Calculated properties

When K2AuAl3Te6 (Ibam, orthorhombic) is calculated with HSE06, the calculated E_gap is 1.6 eV. We ran HSE06 on KPrS2 (R-3m, rhombohedral) (remark: 4f levels left out) and found that its calculated E_gap is 3.1 eV. We ran HSE06 on Be2AlPSe2 (P63mc, hexagonal) and found that its calculated E_gap is 3.0 eV. When Y3InTe6 (Cmc21, orthorhombic) is calculated with HSE06, the calculated E_gap is 1.4 eV. When KYMg4S6 (R-3m) is calculated with HSE06, the calculated E_gap is 3.7 eV. We ran r²SCAN+U on TlFeOF2 (P4/mmm, tetragonal) and found that its calculated E_gap is 1.9 eV. When Ge2IrO6 (P42/mnm, tetragonal) is calculated with r2SCAN, the calculated E_gap is 0.2 eV. When Sr2MgCdSn4O12 (R3, rhombohedral) is calculated with HSE06, the calculated E_gap is 3.9 eV. We ran HSE06+D3 on HgAs2 (P-3m1, trigonal) and found that its calculated E_gap is 0.0 eV. We ran HSE06 on Zn3TeO6 (R-3) and found that its calculated E_gap is 3.4 eV. We ran HSE06 on AgP3 (I-42d, tetragonal) and found that its calculated E_gap is 1.2 eV. When LiSr4B3P6 (Im-3m, cubic) is calculated with r2SCAN, the calculated E_gap is 1.7 eV. When PtSnO4 (P-421m, tetragonal) is calculated with HSE06, the calculated E_gap is 2.4 eV. When Na4Ca(CN2)3 (Im-3m, cubic) is calculated with HSE06, the calculated E_gap is 4.6 eV. We ran HSE06 on Sr2Mn2BiSbH2 (P4mm) and found that its calculated E_gap is 0.9 eV. When Cu2HgGeTeS3 (Cm, monoclinic) is calculated with HSE06, the calculated E_gap is 0.9 eV. We ran HSE06 on CsVN2 (C2/c, monoclinic) and found that its calculated E_gap is 1.8 eV. When Ra3GaN3 (Pnma, orthorhombic) is calculated with HSE06, the calculated E_gap is 1.0 eV. When BeCo2O4 (P63mc, hexagonal) is calculated with r²SCAN+U+rVV10, the calculated E_gap is 2.6 eV. When Sn3TeS5 (P31m, trigonal) is calculated with HSE06, the calculated E_gap is 1.6 eV. We ran r2SCAN on NiBeSi (F-43m, cubic) and found that its calculated E_gap is 0.0 eV. We ran r²SCAN+rVV10 on NdSe2 (P21/c, monoclinic) (remark: 4f levels left out) and found that its calculated E_gap is 0.1 eV. We ran HSE06 on rock-salt BaS and found that its calculated E_gap is 3.1 eV. Experimentally, it has a band gap of 3.88 eV. We ran r2SCAN on HfNbONS2 (P21, monoclinic) and found that its calculated E_gap is 1.8 eV.